[r2SCAN meta-GGA] InSn4Te5 [R-3m]: compression modulus = 43 GPa
[HSE06 hybrid DFT] LiInF4 [Pbcn]: volume = 11.8 A^3/atom [measured: volume 11.54 Å³/atom (diffraction)]
[r2SCAN meta-GGA] N4NbSc5 [C2/m]: compression modulus = 154 GPa
[strained cells' stresses (r2SCAN)] BiRuTe [P21/c]: longitudinal modulus M passed to AMSET = 199 GPa
[r2SCAN+DMFT at 600 K with a fixed double counting] CoTc3 [P63/mmc] (remark: with mostly assumed scattering): paramagnetic-state electron thermal conductivity at 600 K from dynamical mean-field theory = 86.8 W/(m·K)
[r2SCAN meta-GGA] CuInTi2 [I4/mmm]: density = 6.84 g/cm3, energy relative to competing phases = 37 meV/atom, energy of cohesion = 4.10 eV per atom, electronic DOS g(E_F) = 0.40 per eV per atom
[r2SCAN meta-GGA] HfZr5Zn4 [P4/mmm]: net magnetic moment μ = 0.00 μ_B/atom
[r2SCAN meta-GGA] Pt4Rh4V [I4/mmm]: ΔE_f = -0.31 eV per atom